Simulation summary

At the optB88-vdW level, MnFe$_{2}$Pd$_{3}$Ni$_{6}$ (Pmm2) (biaxially strained by +1.6% in the (001) plane) shows a magnetic moment per atom of 1.19 Bohr magnetons per atom. At the DFT (PBEsol) level, Heusler MnNi$_{2}$Sn (Fm-3m) shows a magnetic moment per atom of 0.98 Bohr magnetons per atom. Experiment gives it a saturation moment per atom of 1.012 μB (saturation magnetisation). At the HSEsol level, GdYN$_{2}$ (P-6m2) (external pressure of 15 GPa) shows a magnetic moment per atom of 1.75 Bohr magnetons per atom. According to DFT-LDA, CoSbO$_{4}$ (I-4m2) (biaxially strained by -0.8% in the (100) plane) (remark: doubtful) has a magnetic moment per atom of 0.11 Bohr magnetons per atom.